rock salt InP in Fm-3m, uniaxial [111] strain of -0.75%
functional: DFT (LDA)
remark: without LO-TO splitting
top optical phonon: 180 cm⁻¹
measured: InP (F-43m): highest zone-centre phonon = 304 cm⁻¹ (at room temperature, by Raman scattering, on a single crystal)